According to DFT (PBEsol), CuNiSr2P2 in No. 187 has a calculated energy band gap of 0.00 eV.

According to SevenNet-l3i5 (machine-learned potential), Cs2ZnCl2F3 in Cmmm has a Hill shear modulus of 9.39 GPa, an isotropic Young's modulus in the Voigt–Reuss–Hill (VRH) scheme of 24.56 GPa, a Γ-point frequency of the computational cell's topmost phonon branch of 451.0 cm^-1, a VRH Poisson's ratio of 0.307, a longitudinal sound velocity vl (polycrystalline) of 2.948 km s⁻¹ and a speed of sound (shear waves, polycrystal) of 1.556 km s⁻¹.

According to r2SCAN meta-GGA, Sc2SrS4 in No. 97 has a formation energy from the elements of -2.05 eV per atom.

According to DFT (PBEsol), KRbCs2H4 in No. 65 has a mean clamped-ion dielectric constant of 3.112 and an isotropically averaged refractive index n(λ → ∞) of 1.764.

At the MACE-MPA-0 (machine-learned potential) level, Cd2PCl2 in C2/m (remark: doubtful: it relaxed to a cell whose proportions differ from the given one's by over 8%) shows an atomic volume of 26.1 Å3/atom. When Cd2PCl2 (P21/c) is measured, the volume is 23.90 Å³/atom (diffraction).

According to r2SCAN meta-GGA, Zn2Mg3Te5 in No. 119 (uniaxially strained by +0.75% along [001]) has a cell parameter a of 4.448 Å, a unit-cell edge length c of 32.08 Å, a calculated density of 4.405 g/cm3, a mean nearest-neighbour (NN) spacing of 2.721 Å, a minimum first-shell distance around Te of 2.677 Å and a largest Te–ligand distance in the first coordination shell of 2.787 Å.

At the r2SCAN meta-GGA level, Ru5CoTa2 in No. 139 shows an atomic volume of 14.1 Å3/atom.

At the GAM level, Ni3Ti in No. 221 (in the unit cell of TiRh3) shows a lowest ω_opt(Γ) (< 0 if imaginary) of 155.1 cm^-1.

According to DFT (PBEsol), Pd3Ca2Ge in No. 166 has a formation energy from the elements of -0.80 eV per atom.

According to DFT (PBEsol), AuNi4Sc in No. 216 (uniaxially strained by +3.6% along [111]) has a lowest ω_opt(Γ) (< 0 if imaginary) of 104.8 cm^-1.

At the DFT (PBEsol) level, CoLaH6 in No. 166 shows a formation energy from the elements of -0.48 eV per atom.

According to r2SCAN+SOC, AgLiZrHf in No. 99 has a formation energy from the elements of -0.01 eV per atom.

At the PET-OMat-S (machine-learned potential) level, Sc4InN5 in I4/m (remark: without LO-TO splitting) shows a highest Γ-point phonon frequency of 537 cm^-1.

At the GW (G0W0@PBEsol) level, rutile SnO2 (+1.5% (100) biaxial strain) shows a calculated direct gap Eg,dir of 2.300 eV. Experiment gives SnO2 (P42/mnm) a band gap of 3.5 eV (n-type electrode).

At the optB86b-vdW level, InY3Mg2 in No. 164 shows an electronic density of states near the Fermi level (within about 0.2 eV) of 0.942 states/eV per atom.

At the HSE06+D3(BJ) level, 2H-GaS (remark: without LO-TO splitting) shows a highest Γ-point phonon frequency of 377 cm^-1. Experimentally, it has a highest zone-centre phonon of 360 cm⁻¹ (hexagonal layered, 300 K, Raman spectroscopy).